DFT results

SbNbO4 (Cmmm) by CHGNet 0.3.0 (machine-learned potential) -> cell volume per atom 13.9 Å3/atom; vs experiment: SbNbO4 (Pna21): volume = 13.47 Å³/atom (diffraction)